[DFT (LDA)] BaCu2Al, (10-10)-oriented film, around 7 Å in thickness, indices relative to the ordered structure's axes, outermost Cu exchanged for Au (remark: doubtful): mean density of states in a window of roughly ±0.2 eV centred on E_F = 0.540 states/eV per atom
[DFT-HSE06] NbW4Mo [Amm2], (010) surface, film 9.5 angstroms in thickness (remark: doubtful: it includes the strain energy of another functional's geometry): surface energy γ = 4.1 J/m²
[r2SCAN+rVV10] Sn2InSbTe5 [Cmc21], freestanding sheet, 1L: calculated minimum vertical band gap = 1.016 eV
[DFT-r2SCAN] TaNi6Zn [P4/mmm], substitutional Nb on the Ta site, 1 in every 4 substituted: lattice parameter along the a axis = 3.610 Å, lattice parameter c = 7.037 Å, mean dopant-site bond length (CN = 12) = 2.549 Å, change in average atomic volume = 0.043 %
[DFT-HSE06] Co5Pd2 [C2/m], (001) surface, film 15.1 angstroms in thickness (remark: doubtful: it includes the strain energy of another functional's geometry): surface energy γ = 1.2 J/m²
[DFT-HSE06] ordered In0.2Ga0.2Al0.6Sb [P1]: calculated largest energy gap near the Fermi level = 1.305 eV, calculated energy gap between occupied and unoccupied states = 1.305 eV
[DFT-HSE06] WNi2 [Immm], (110) surface, film 10.6 angstroms in thickness: calculated E_g = 0.0 eV
[DFT-HSE06] lithium oxide (Li2O) [P42/mnm], (110) surface, film 9.1 angstroms in thickness: calculated E_g = 3.2 eV; vs expt.: bulk Li2O (Fm-3m): optical gap = 6.6 eV (optical absorption)
[r2SCAN+SOC] V5Mo4Rh [P4/mmm]: E_f = -0.2 eV atom⁻¹
[DFT-HSE06] TaW3MoN5 [P3m1], neutral Mo on the W site (site 1 of 3), pure-element reservoirs, 40-atom supercell (remark: doubtful: it includes the strain energy of another functional's geometry): formation energy = -0.5 eV
[DFT-PBEsol] Pb7S5SeTe [Imm2]: E_f = -0.5 eV atom⁻¹
[DFT-HSE06] RuSn [Pm-3m], neutral Sn vacancy defect, supercell of 32 atoms: calculated energy gap between occupied and unoccupied states = 0.000 eV
[MACE-MPA-0 (machine-learned potential)] double perovskite Sr2LuBiO6, (010) surface, film 5.9 angstroms in thickness: surface energy γ = 1.0 J/m²
[DFT-PBEsol] Sc8Co3Au3Cu2 [I4/mmm]: E_f = -0.5 eV atom⁻¹
[DFT (LDA)] Zr2Sn2S3Se5 [P3m1]: calculated largest energy gap near the Fermi level = 0.207 eV, calculated energy gap between occupied and unoccupied states = 0.207 eV
[DFT-PBEsol] KRhO2 [R-3m], substitutional Pt on the Rh site, 1 in every 7 substituted (remark: doubtful: two programs disagree under PBEsol): substitution energy E_sub = 1.8 eV
[SCAN+rVV10] Hf4Zr8Ag3Au [I4/mmm] (remark: doubtful: it includes the strain energy of another functional's geometry): ΔE_mix vs. P4/mmm HfZr2Ag and P4/mmm HfZr2Au = -2.019 meV per atom
[DFT-PBEsol] ZnWN2 [P63/mmc] (remark: doubtful: the gap is so narrow that the bands may be inverted): orientationally averaged effective hole mass (harmonic average) = 0.653 m₀
[HSE12] In2AlP3 [Cmc21]: calculated E_g = 2.4 eV
[r2SCAN+rVV10] Cd2Zn4S3Se3 [P3m1], substitutional Te on the S site (site 1 of 3), 1 in every 12 substituted: calculated largest energy gap near the Fermi level = 1.203 eV, calculated energy gap between occupied and unoccupied states = 1.203 eV
[DFT-HSE06] YCuTe2 [P2/m], substitutional As on the Te site (next to 2 Cu), 1 in every 16 substituted: substitution energy E_sub = 1.2 eV
[DFT (LDA)] RhAl5 [I4/mcm], substitutional Cd on the Al site (2-fold site), 1 in every 20 substituted: mean density of states in a window of roughly ±0.4 eV centred on E_F = 0.366 states/eV per atom
[vdW-DF-cx] SrMg11Pt [P-1], neutral Pt on the Mg site (next to 8 Mg and 2 Pt), pure-element reservoirs, 26-atom supercell (remark: doubtful: it includes the strain energy of another functional's geometry): formation energy = -1.5 eV
[WC] Cd3SSe2 [Cc]: calculated E_g = 0.5 eV